First-principles data

* thallium metal (P6_3/mmc): DFT-PBEsol atomic volume 28.5 Å3/atom; vs measured: volume 28.57 Å³/atom (297 K, diffraction)
* zinc-blende aluminium phosphide (F-43m), +1% uniaxial deformation along [001]: GFN1-xTB (tight binding) atomic volume 21.6 Å3/atom
* BaAl4 (I4/mmm): DFT-PBEsol atomic volume 22.9 Å3/atom
* TaTiC (P3m1): DFT-PBEsol atomic volume 13.1 Å3/atom
* platinum monosulfide (P4_2/mmc), at 6 GPa: PET-OMat-S (machine-learned potential) atomic volume 18.1 Å3/atom; vs measured: PtS (P42/mmc) at ambient pressure: volume 18.36 Å³/atom (diffraction)
* NaCl-type indium monotelluride, at 4 GPa: DFT-PBEsol atomic volume 27.2 Å3/atom; vs measured: InTe (Fm-3m) at ambient pressure: volume 29.22 Å³/atom (diffraction)
* Al2NP (R3m), under biaxial strain of -2.4% in the (0001) plane: DFT (LDA) atomic volume 14.2 Å3/atom
* B2 MgAg (Pm-3m): PET-OMAD-S (machine-learned potential) atomic volume 17.7 Å3/atom; vs measured: volume 16.85 Å³/atom (diffraction)
* HfMoN (P3m1): DFT-r2SCAN atomic volume 13.7 Å3/atom
* NaNGeO (R3m): vdW-DF2 atomic volume 18.9 Å3/atom
* NiAs-type palladium antimonide: optB88-vdW atomic volume 21.2 Å3/atom; vs measured: volume 20.10 Å³/atom (diffraction)
* K3AuO (Pm-3m), -1% biaxial strain in the (001) plane: DFT-r2SCAN atomic volume 28.1 Å3/atom; vs measured: unstrained K3AuO (Pm-3m): volume 28.78 Å³/atom (diffraction)
* hcp zinc (P6_3/mmc), under biaxial strain of +1.2% in the (0001) plane: DFT-r2SCAN atomic volume 14.3 Å3/atom; vs measured: unstrained Zn (P63/mmc): volume 15.21 Å³/atom (diffraction)
* antifluorite sodium selenide (Fm-3m): MACE-MPA-0 (machine-learned potential) atomic volume 26.7 Å3/atom; vs measured: volume 26.31 Å³/atom (diffraction)
* K2PtCl6-type rubidium hexachlorotitanate: PET-OMAD-S (machine-learned potential) atomic volume 27.0 Å3/atom; vs measured: volume 27.13 Å³/atom (diffraction)
* CsCl-type InLa: DFT (LDA) atomic volume 28.5 Å3/atom